First-principles data

Calculations on fluorite-type cobalt disilicide (space group #225) (ε_biax = +1.2% in the (001) plane) with GFN1-xTB (tight binding) yield an atomic volume of 13.8 Å³/atom. Experimentally, unstrained CoSi2 (Fm-3m) has a volume of 12.87 Å³/atom (diffraction).